According to MACE-MPA-0 (machine-learned potential), antifluorite Mg2Sn (Fm-3m, cubic) has an average volume per atom of 25.9 A^3/atom. When Mg2Sn (Fm-3m) is measured, the volume is 25.73 Å³/atom (diffraction).